Computed values

tetragonal Mn2B (I4/mcm) by revTPSS → cell volume per atom 8.7 Å³ per atom; vs experiment: volume = 9.29 Å³/atom (diffraction)
Heusler Mn2VGa by LDA → cell volume per atom 11.4 Å³ per atom; vs experiment: volume = 14.15 Å³/atom (diffraction)
NaLuS2 (R-3m) by r2SCAN → cell volume per atom 21.6 Å³ per atom; vs experiment: volume = 21.69 Å³/atom (300 K, diffraction)
TaMn2 Laves phase by BLYP → cell volume per atom 13.7 Å³ per atom; vs experiment: volume = 13.26 Å³/atom (diffraction)
La2Zr2O7 (Fd-3m) by PBEsol → cell volume per atom 14.1 Å³ per atom; vs experiment: volume = 14.35 Å³/atom (diffraction)
monoclinic CsH2PO4 (P21/m) by PBE → cell volume per atom 15.5 Å³ per atom; vs experiment: volume = 14.67 Å³/atom (diffraction)
Bi3O4Cl (C2/c) by MS2 → cell volume per atom 18.7 Å³ per atom; vs experiment: volume = 18.66 Å³/atom (293 K, diffraction)
AuCl3 (P21/c) by vdW-DF-cx → cell volume per atom 26.7 Å³ per atom; vs experiment: volume = 26.81 Å³/atom (diffraction)
MoOCl2 (C2/m) by PBEsol → cell volume per atom 20.0 Å³ per atom
cubic Ag3PO4 by r²SCAN+D4 → cell volume per atom 13.4 Å³ per atom; vs experiment: volume = 13.68 Å³/atom (diffraction)
Ti5Ge3 (P63/mcm) by optB88-vdW → cell volume per atom 16.1 Å³ per atom; vs experiment: volume = 16.06 Å³/atom (diffraction)
Ta4AlC3 MAX phase by PBE0 → cell volume per atom 12.6 Å³ per atom; vs experiment: volume = 12.64 Å³/atom (293 K, diffraction)
Zr5Sn3 (P63/mcm) by PBE+D3 → cell volume per atom 22.1 Å³ per atom
carlinite (Tl2S) by revPBE → cell volume per atom 53.0 Å³ per atom; vs experiment: volume = 28.71 Å³/atom (diffraction)
Pb3Bi2S6 (Cmcm) by r²SCAN+D3 → cell volume per atom 25.7 Å³ per atom; vs experiment: volume = 25.89 Å³/atom (diffraction)
cubic Laves phase GdFe2 by rev-vdW-DF2 → cell volume per atom 15.7 Å³ per atom